Simulation summary

Q: What does PET-MAD-S 1.6 (machine-learned potential) give for BaLa2Se4 in Fd-3m?
A: The lowest optical phonon at the zone centre (negative if imaginary) is 38.31 cm⁻¹.

Task: estimate the SevenNet-l3i5 (machine-learned potential) result for ZrCuAg₂ in I4/mmm, No. 139.
Answer: lowest optical phonon at the zone centre (negative if imaginary) 94.78 cm⁻¹

Q: What does PBEsol give for CaTlAlS₄ in Cmcm, No. 63?
A: The lowest optical phonon at the zone centre (negative if imaginary) is -32.70 cm⁻¹.

Q: What does SevenNet-0 (machine-learned potential) give for BaRh₃B₂ in P6/mmm, No. 191 ((0001) biaxial strain, ε = -1%)?
A: The lowest optical phonon at the zone centre (negative if imaginary) is 65.44 cm⁻¹.

Task: estimate the bond-order (force field) result for CdZnTe₂ in Pmm2, No. 25 (+2% biaxial strain in (001), no Poisson relaxation).
Answer: lowest optical phonon at the zone centre (negative if imaginary) 35.70 cm⁻¹

Q: What does SevenNet-l3i5 (machine-learned potential) give for W₃V in Cmmm, No. 65?
A: The lowest optical phonon at the zone centre (negative if imaginary) is 63.41 cm⁻¹.

Q: What does r2SCAN give for V₄CoZn in P4/mmm, No. 123?
A: The lowest optical phonon at the zone centre (negative if imaginary) is 80.41 cm⁻¹.

Q: What does MACE-MPA-0 (machine-learned potential) give for Sn6S5Se in P-3m1 (on the lattice of Pb6S5Se)?
A: The lowest optical phonon at the zone centre (negative if imaginary) is -98.46 cm⁻¹.

Q: What does r2SCAN give for CaGe2O5 in P-1 (+2% biaxial strain in the (100) plane)?
A: The lowest optical phonon at the zone centre (negative if imaginary) is 96.85 cm⁻¹.

Q: What does r2SCAN+D3(BJ) give for ZrTiTe4 in P2/m (-1% uniaxial strain along [001])?
A: The lowest optical phonon at the zone centre (negative if imaginary) is 76.92 cm⁻¹.

Q: What does LDA give for Heusler TiCu₂Al ((001) biaxial strain, ε = -1.6%)?
A: The lowest optical phonon at the zone centre (negative if imaginary) is 149.5 cm⁻¹.

Task: estimate the HSE06 result for delafossite CuAlO₂ in R-3m, No. 166.
Answer: lowest optical phonon at the zone centre (negative if imaginary) 152.3 cm⁻¹

Q: What does PBEsol give for Hf₂Ta₂Al₃ in P6/mmm, No. 191?
A: The lowest optical phonon at the zone centre (negative if imaginary) is 85.10 cm⁻¹, the resistivity from phonons at 300 K (in the basal plane) is 53.77 μΩ cm and the electrons' mean free path at 300 K is 3.461 nm.

Task: estimate the PET-OMat-S (machine-learned potential) result for Zr₄Mo₄Al₃Ga in Amm2, No. 38 ((001) biaxial strain, ε = +1.2%).
Answer: lowest optical phonon at the zone centre (negative if imaginary) 56.89 cm⁻¹

Q: What does PET-OMat-S (machine-learned potential) give for Ti2Ni2Cu2InAl in P-4m2?
A: The lowest optical phonon at the zone centre (negative if imaginary) is 61.53 cm⁻¹.

Q: What does r2SCAN give for Pb₃Sn₃S₂Se₄ in P-3m1, No. 164 (+2.25% strain along the [1-100] axis, no transverse cell relaxation)?
A: The lowest optical phonon at the zone centre (negative if imaginary) is -64.56 cm⁻¹.

Q: What does r2SCAN give for Ba₃CaSe₄ in Cmmm, No. 65?
A: The lowest optical phonon at the zone centre (negative if imaginary) is 56.23 cm⁻¹, the mean lattice thermal conductivity at 300 K is 3.009 W/(m K) and the mean lattice thermal conductivity at 300 K with a single isotope of each element is 3.039 W/(m K).

Task: estimate the PET-OMat-S (machine-learned potential) result for Cs2PbSb2 in Ibam.
Answer: lowest optical phonon at the zone centre (negative if imaginary) 28.30 cm⁻¹

Task: estimate the MACE-MPA-0 (machine-learned potential) result for SrMgAsBr in P4/nmm, No. 129.
Answer: lowest optical phonon at the zone centre (negative if imaginary) 10.47 cm⁻¹

Q: What does PET-MAD-S 1.6 (machine-learned potential) give for In₂B₃P₄As in R3m, No. 160?
A: The lowest optical phonon at the zone centre (negative if imaginary) is 35.88 cm⁻¹.

Task: estimate the PBEsol result for CaCd2PdPt in Cmcm.
Answer: lowest optical phonon at the zone centre (negative if imaginary) 23.90 cm⁻¹

Q: What does MACE-MPA-0 (machine-learned potential) give for MgPbCdZnTe₄ in P2/m, No. 10 (keeping the MgPbCdSnTe₄ lattice)?
A: The lowest optical phonon at the zone centre (negative if imaginary) is -92.94 cm⁻¹.

Task: estimate the PET-OMat-S (machine-learned potential) result for InGa₅AlAs₇ in R3m, No. 160.
Answer: lowest optical phonon at the zone centre (negative if imaginary) 30.90 cm⁻¹, mean lattice thermal conductivity at 300 K 15.65 W/(m K), lattice thermal conductivity across the c axis at 300 K 17.98 W/(m K), lattice thermal conductivity along the c axis at 300 K 10.99 W/(m K) and mean lattice thermal conductivity at 300 K with a single isotope of each element 15.82 W/(m K)

Q: What does HSE06 give for Ag₂ZnSiS₂Se₂ in C2, No. 5?
A: The lowest optical phonon at the zone centre (negative if imaginary) is 47.61 cm⁻¹.

Q: What does PET-OMat-S (machine-learned potential) give for Li₆AsBi in P-6m2, No. 187?
A: The lowest optical phonon at the zone centre (negative if imaginary) is 57.58 cm⁻¹.

Task: estimate the PBEsol result for Fe₄Cu₅ in I4/mmm, No. 139.
Answer: lowest optical phonon at the zone centre (negative if imaginary) 109.9 cm⁻¹

Task: estimate the PBEsol result for AgCuZnAl in P4mm, No. 99.
Answer: lowest optical phonon at the zone centre (negative if imaginary) 103.4 cm⁻¹

Q: What does r2SCAN give for In₄GaP₃Sb₂ in Imm2, No. 44?
A: The lowest optical phonon at the zone centre (negative if imaginary) is 33.68 cm⁻¹, the mean lattice thermal conductivity at 300 K is 10.65 W/(m K) and the mean lattice thermal conductivity at 300 K with a single isotope of each element is 10.72 W/(m K).

Q: What does r2SCAN give for MgMoO4 in C2/c?
A: The lowest optical phonon at the zone centre (negative if imaginary) is -142.9 cm⁻¹, the mean electronic relative permittivity is 4.208 and the long-wavelength refractive index (mean over directions) is 2.051.
In experiments on MgMoO4 (C2/m), the refractive index is 1.82 (powder, at 589 nm, least principal value, grain immersion in white light).

Q: What does SevenNet-0 (machine-learned potential) give for full-Heusler MnRh₂Ge?
A: The lowest optical phonon at the zone centre (negative if imaginary) is 74.27 cm⁻¹.

Task: estimate the PET-OMat-S (machine-learned potential) result for In₄PAs₃ in P3m1, No. 156.
Answer: lowest optical phonon at the zone centre (negative if imaginary) 35.93 cm⁻¹, mean lattice thermal conductivity at 300 K 20.16 W/(m K), lattice thermal conductivity across the c axis at 300 K 21.17 W/(m K), lattice thermal conductivity along the c axis at 300 K 18.13 W/(m K) and mean lattice thermal conductivity at 300 K with a single isotope of each element 20.18 W/(m K)

Q: What does PET-OMat-S (machine-learned potential) give for LaRu2Si2B in P4/mmm?
A: The lowest optical phonon at the zone centre (negative if imaginary) is 105.7 cm⁻¹.